First-principles data

At the DFT (LDA) level, PtMn (P4/mmm) (+3% biaxial strain in the (100) plane) shows a maximum local spin moment of 3.386 μ_B. In the lab, unstrained PtMn (P4/mmm) shows an ordered moment of 4.3 μB (powder, for Mn, 295 K, neutron diffraction).

According to DFT-HSE06, MnCr2SiSe6 (R3) (-2% biaxial strain in the (0001) plane) has a maximum local spin moment of 4.507 μ_B, a strain-induced change in total energy of 7.834 meV atom⁻¹ and a mean in-plane normal stress in the tension-positive convention of -3.094 GPa.

At the optB88-vdW level, manganese fluorotitanate (Fm-3m) (-0.5% biaxial strain in the (111) plane) shows a maximum local spin moment of 4.526 μ_B.

According to BLYP, Rb2MnBr4 (Fmmm) (-2% uniaxial strain along [001]) has a maximum local spin moment of 4.463 μ_B.

According to DFT-r2SCAN, MnHg3Se4 (P-43m) (spins alternating (111) planes) has a maximum local spin moment of 4.368 μ_B and an energy relative to the FM-initialized state of 1.00 meV per Mn atom.

According to PBE+U, Eu2Ni5Zn5 (Pmmm) has a maximum local spin moment of 6.720 μ_B.

At the r2SCAN+D3(BJ) level, VSn2S4Se2 (Cm) (spins alternating (010) planes) shows a maximum local spin moment of 1.173 μ_B and an energy relative to the ferromagnetically initialized configuration of -0.96 meV per V atom.

At the DFT-PBEsol level, SrFeRuO6 (P-31m) (remark: doubtful: two programs disagree under PBEsol) shows a maximum local spin moment of 2.095 μ_B and an energy relative to the P312 ordering of 42.36 meV atom⁻¹.

At the optPBE-vdW level, Ba2PbMnO6 (P-3m1) (spins up-up-down) shows a maximum local spin moment of 2.716 μ_B.

At the PBEsol+SOC level, Fe4Pt (I4/m) (spins parallel) shows a maximum local spin moment of 2.586 μ_B and a largest absolute orbital contribution to an atom's magnetic moment of 0.088 μ_B.

According to BEEF-vdW, Zr2TiVS8 (P-3m1) has a maximum local spin moment of 1.183 μ_B.

At the DFT-HSE06 level, vanadium(II) sulfide (P6_3mc) (spins up-up-down-down) shows a maximum local spin moment of 2.517 μ_B.